Computed values

crystal; space group; system; method; remark; result
C-type AlP3O9; -; -; r2SCAN meta-GGA; -; net spin moment 0.00 Bohr magnetons per atom
orthorhombic Ta7MoN8; Imm2; -; r2SCAN meta-GGA; -; E_f -1.23 eV atom⁻¹
hexagonal CsTi9AlSn2Bi4; P-6m2; -; r2SCAN+rVV10; the magnetic order is undecided; "site magnetic moment (max.) 0.54 Bohr magnetons; saturation magnetization 0.01 T; modulus of the electron spin polarization P(EF) 10 %"
rhombohedral Al3O3(PO4); R3m; -; r2SCAN meta-GGA; -; net spin moment 0.00 Bohr magnetons per atom
trigonal CuSb; P-3m1; ISPIN = 1; r2SCAN meta-GGA; -; volume 22.0 A^3/atom
orthorhombic Ba3TaF11; Cmc2_1; -; r2SCAN+rVV10; -; "mass density 5.82 g cm⁻³; signed distance to the hull of all other phases (positive above) 18 meV per atom; crystal binding energy relative to isolated atoms 5.63 eV atom⁻¹"
Zr2Ti2C3; C2/m; -; r2SCAN meta-GGA; -; volume 13.4 A^3/atom
Sn7Nb12O44; P-1; -; HSE06 hybrid DFT; -; calculated direct gap Eg^dir 4.23 eV
tetragonal RaBa3SrO(O2)4; I4mm; -; HSE06 hybrid DFT; -; calculated VBM–CBM gap 3.37 eV
tetragonal La6Sc4Ga3Al2BO24; I-4; pH: 7; a Pourbaix diagram (r2SCAN, with tabulated energies of ions and oxides); -; "Pourbaix decomposition energy at pH 7 and 1.23 V 0.12 eV atom⁻¹; dissolved plus gaseous atom fraction on an O- and H-free basis (pH = 7, E = 1.23 V) 44 %; V(O-containing solid products)/V(parent) at pH 7, E = 1.23 V 0.6"
rhombohedral Mg5Rh4Hg2; R-3m; (11-20) facet; r2SCAN meta-GGA; -; surface energy per unit area 1.27 J/m^2
trigonal Co3Be2Si; P-3m1; -; r2SCAN meta-GGA; -; "mass density 6.80 g cm⁻³; signed distance to the hull of all other phases (positive above) -16 meV per atom; crystal binding energy relative to isolated atoms 4.84 eV atom⁻¹; DOS at the Fermi level 0.24 per eV per atom"
L12 MnNi3; Pm-3m; -; r2SCAN, from the Fermi surface; -; average plasma frequency 5.90 eV
Zr7C3Te6; P-31m; -; OFR2; -; net spin moment 0.00 Bohr magnetons per atom
trigonal TlBaSn2N2; P-3m1; -; r2SCAN+rVV10; -; volume 21.1 A^3/atom
monoclinic Al24SnGe4TcO48; C2; -; r2SCAN meta-GGA; -; volume 10.1 A^3/atom